Calculations on the SrAlSi (11-20) surface (No. 187) (4.2 Å thick layer) with r2SCAN yield a work function φ of 3.43 eV. With r²SCAN+rVV10, we obtain for the CrB-type SrSi (001) surface (No. 63) (10.1 Å thick layer) a work function φ of 3.00 eV. Calculations on a sheet of WMoTe4 with MS2 yield a work function φ of 4.55 eV. Calculations on the Nb (001) surface (13.2 Å thick layer) with PBE yield a work function φ of 3.58 eV. Measurements on it find a work function of 4.02 eV (bcc, single crystal, (001) face). With PBEsol, we obtain for the HfMoAs4 (010) surface (No. 8) (10.1 Å thick layer) a work function φ of 4.49 eV. Calculations on a slab cut parallel to the (001) plane of TiGe2 (t ≈ 11 Å, outermost Ti atoms replaced with Mo) with LDA yield a work function φ of 4.62 eV. With PBEsol, we obtain for the Rh (110) surface (4.0 Å thick layer) a work function φ of 4.52 eV. In experiments on the (110) surface of Rh (Fm-3m), the work function is 4.8 eV ((110) face). Calculations on the CaF2-type CoSi2 (110) surface (3.8 Å thick layer) with PBEsol yield a work function φ of 4.85 eV. In the lab, CoSi2 (Fm-3m) shows a work function of 4.55 eV (polycrystal). With rSCAN, we obtain for the NiAuSn2 (10-10) surface (No. 164) (10.8 Å thick layer) a work function φ of 4.53 eV. With PBE+D3(BJ), we obtain for a 2D form of TlGaTeS (No. 160) (layer number N = 1) a work function φ of 4.54 eV. Calculations on As substituting for Te in a sheet of Sb2Se2Te (25% As) with PBEsol+D3(BJ) yield a work function φ of 5.49 eV. Calculations on the (110) surface of RuCuAl2 (P4/mmm) (6.4 Å film) with r2SCAN yield a work function φ of 4.78 eV. With LDA, we obtain for a slab cut parallel to the (100) plane of NiSi (film thickness ~10 Å) a work function φ of 5.02 eV. With LDA, we obtain for the (11-20) surface of Ba2N (R-3m) (9.8 Å film) a work function φ of 0.72 eV. Calculations on a substitutional N dopant (NC) in a sheet of C (1 of 32 replaced) with HSE03 yield a work function φ of 3.46 eV. With PBE, we obtain for the α-Zr (0001) surface (No. 194) (12.8 Å thick layer) a work function φ of 4.20 eV. Experimentally, Zr (hcp, P63/mmc) has a work function of 4.1 eV (298.15 K). Calculations on the rock salt LaSb (001) surface (No. 225) (19.4 Å thick layer) with PBEsol yield a work function φ of 3.96 eV. With PBEsol, we obtain for a slab cut parallel to the (110) plane of Ca (t ≈ 14 Å, outermost Ca atoms replaced with Sr) a work function φ of 2.62 eV. With r²SCAN+rVV10, we obtain for the IrGe (001) surface (No. 62) (6.3 Å thick layer) a work function φ of 4.90 eV. Calculations on the hcp Cu (10-11) surface (3.9 Å thick layer) with PBE yield a work function φ of 4.70 eV. As measured, Cu (Fm-3m) has a work function of 4.7 eV (photoelectric). Calculations on a slab cut parallel to the (110) plane of Cr2Al (film thickness ~8 Å) with r2SCAN yield a work function φ of 4.98 eV. Calculations on a 2D form of Hf2ZrSe3Te3 (No. 8) (2 monolayers) with LDA yield a work function φ of 5.20 eV. Calculations on the Sc2Ni2Sn (100) surface (No. 127) (3.6 Å thick layer) with r2SCAN yield a work function φ of 3.28 eV. With PBE, we obtain for the (11-20) surface of L11 PtCu (R-3m) (6.8 Å film) a work function φ of 4.66 eV.